Calculated properties

* Cd5S3SeTe (R3m): MACE-MPA-0 (machine-learned potential) shear modulus (VRH average) 13.62 GPa, isotropic Young's modulus in the Voigt–Reuss–Hill (VRH) scheme 37.00 GPa, single-crystal elastic constant C11 65.65 GPa, single-crystal elastic constant C12 33.19 GPa, single-crystal elastic constant C13 29.66 GPa, single-crystal elastic constant C33 74.50 GPa
* SrMoO4 (Cmcm): GGA-PBEsol ΔE_f -2.59 eV/atom [experiment: SrMoO4 (I41/a): formation enthalpy -370 kcal/mol (298 K)]
* Au3In (P4/mmm): BEEF-vdW volume 20.3 Å³ per atom [experiment: Au3In (Pmmn): volume 17.98 Å³/atom (diffraction)]
* trigonal Pt2HfSSe5 (P3m1, no. 156): vdW-DF3-opt1 ΔE_f -0.72 eV/atom
* rhombohedral GaVF6 (R-3, no. 148), +2.25% biaxial strain in the (0001) plane, other dimensions held: SevenNet-l3i5 (machine-learned potential) softest optical mode frequency at q = 0 (negative if unstable) -41.60 1/cm
* Au3Cu (I4/mmm): optB88-vdW volume 16.6 Å³ per atom [experiment: Au3Cu (Pm-3m): volume 17.07 Å³/atom (diffraction)]
* tetragonal CoTi5 (P4/mmm, no. 123): BEEF-vdW volume 15.8 Å³ per atom
* orthorhombic Al3Co6CrV2 (Immm, no. 71): r²SCAN ΔE_f -0.39 eV/atom
* AgCuZnSiTe4 (I-4): GGA-PBEsol single-crystal elastic constant C33 72.99 GPa, single-crystal elastic constant C44 28.95 GPa, Γ-point frequency of the computational cell's topmost phonon branch 321.8 1/cm, ν_VRH 0.325, longitudinal wave velocity of the polycrystalline aggregate 3.775 km s⁻¹, polycrystalline transverse sound velocity 1.924 km s⁻¹
* orthorhombic InS (Pnnm, no. 58): GGA-PBEsol (remark: doubtful: it relaxed to a cell whose proportions differ from the given one's by over 8%) volume 23.0 Å³ per atom [experiment: volume 23.29 Å³/atom (diffraction)]
* rhombohedral Pb2RuBaO6 (R-3, no. 148): BLYP volume 17.1 Å³ per atom
* trigonal ZnCdMnO3 (P-3m1, no. 164), on the lattice of MgCdZnO3: vdW-DF2 theoretical electronic band gap 0.00 eV